Calculated properties

At the TPSS level, SiS2-type BeCl2 (+4.5% axial strain in the [001] direction) shows a theoretical smallest direct gap of 7.100 eV.
According to mBJ, ScAlN2 (R3m) (-0.75% biaxial strain in the (10-10) plane) (remark: doubtful: the k-points may have missed a band edge, or a crossing of bands) has a theoretical smallest direct gap of 4.283 eV.
At the B3LYP level, ordered Na0.5Li0.5C (Imm2) (+1% (010) biaxial strain) shows a theoretical smallest direct gap of 5.331 eV.
At the HSE06 level, CuBr (P4/nmm) (in the unit cell of CuI) shows a theoretical smallest direct gap of 1.751 eV. Experiment gives unstrained CuBr (F-43m) a band gap of 2.94 eV (298 K).
According to HSEsol, MgCd2Zn5Te8 (P3m1) has a theoretical smallest direct gap of 1.604 eV.
According to MS2, KYHf2O6 (P4/mmm) (in the unit cell of KLaHf2O6) has a theoretical smallest direct gap of 3.673 eV.
According to HSE06@PBE, La3NbO7 (Cmcm) has a theoretical smallest direct gap of 4.868 eV.
At the PBE level, chalcopyrite ZnGeAs2 (I-42d) (-3% uniaxial strain along [001], other dimensions held) (remark: doubtful: the gap is so narrow that the bands may be crossed or inverted) shows a theoretical smallest direct gap of 0.017 eV. Experimentally, unstrained ZnGeAs2 (chalcopyrite, I-42d) has a band gap of 1.15 eV (at Γ).
At the PBE+SOC level, rock-salt SrS (Fm-3m) shows a theoretical smallest direct gap of 2.926 eV. In the lab, SrS (Fm-3m) shows a smallest direct gap of 4.83 eV (NaCl type, single crystal, 2 K, direct gap at X point).
At the LDA level, HfZrSnO6 (P3m1) shows a theoretical smallest direct gap of 2.792 eV.
According to HSE06, a sheet of SnS2 has a theoretical smallest direct gap of 2.638 eV.
At the PBE0@PBE level, a sheet of AlSe (in the unit cell of GaSe) shows a theoretical smallest direct gap of 4.065 eV.
At the GW (G₀W₀@PBE) level, matlockite (PbFCl) (-3% (100) biaxial strain) shows a theoretical smallest direct gap of 5.387 eV. As measured, unstrained PbFCl (P4/nmm) has an optical gap of 4.59 eV (single crystal, transmission edge).
According to r2SCAN, Cs2PNO6 (Pm) has a theoretical smallest direct gap of 3.636 eV.
At the PBEsol level, CsGeBrCl2 (P4/mmm) (in the unit cell of CsSnBrCl2) shows a theoretical smallest direct gap of 1.048 eV.
According to PW91, Mg2CdZn2O5 (R3m) has a theoretical smallest direct gap of 0.865 eV.
According to GLLB-SC, Ti4PdPt3Sn4 (P-43m) (in the unit cell of Ti4PdPt3Ge4) has a theoretical smallest direct gap of 1.071 eV.
According to GW (G₀W₀@PBE), B1 RbCl has a theoretical smallest direct gap of 7.765 eV. In the lab, RbCl (Fm-3m) shows a band gap of 8.2 eV (rocksalt, 80 K, direct, Γ15(3/2)-Γ1 interband threshold, optical absorption).
At the HSE06@PBE level, Tl2SnCl6 (Fm-3m) (-0.8% biaxial strain in the (110) plane) shows a theoretical smallest direct gap of 3.704 eV.
According to GW (G₀W₀@PBEsol), ordered Sn0.5Si0.5C (R3m) (+2.4% (0001) biaxial strain) has a theoretical smallest direct gap of 2.902 eV.
According to PBEsol+D3(BJ), Al3AsSb2 (P3m1) has a theoretical smallest direct gap of 0.526 eV.
According to HSE06@PBE, MgCd5S6 (P3m1) has a theoretical smallest direct gap of 2.330 eV.
According to GW (G₀W₀@PBE), MgGeN2 (R3m) has a theoretical smallest direct gap of 1.079 eV. Measurements on MgGeN2 (Pna21) find a band gap of 4.28 eV (film, optical transmittance).
According to HSE06@PBE, Ca3SnI8 (P3m1) (+1% biaxial strain in the (0001) plane, other dimensions held) has a theoretical smallest direct gap of 2.844 eV.
According to PBEsol, LaLuY2O6 (Pm) has a theoretical smallest direct gap of 4.025 eV.
At the PBE level, MgGeO3 (C2/m) (-3% (001) biaxial strain) shows a theoretical smallest direct gap of 2.781 eV. Measurements on unstrained MgGeO3 (Pbca) find an optical gap of 5.68 eV (polycrystal, 295 K, diffuse reflectance).
At the r2SCAN level, TiSi3O8 (C2/m) shows a theoretical smallest direct gap of 2.161 eV.
At the PBE0@PBE level, Ba2CdO3 (C2/c) (in the unit cell of Ba2ZnO3) shows a theoretical smallest direct gap of 4.551 eV.
According to HSE03, Al2B3N3P2 (Cm) (pressure: 5 GPa) has a theoretical smallest direct gap of 2.140 eV.
At the HSE06@PBE level, In2AlN3 (Cmc21) (+0.75% (100) biaxial strain) shows a theoretical smallest direct gap of 1.639 eV.
According to r²SCAN+rVV10, berthierite (FeSb2S4) (remark: doubtful) has a theoretical smallest direct gap of 0.969 eV.
At the HSEsol level, LiBiHfTiO6 (F-43m) (pressure: 3 GPa) shows a theoretical smallest direct gap of 2.459 eV.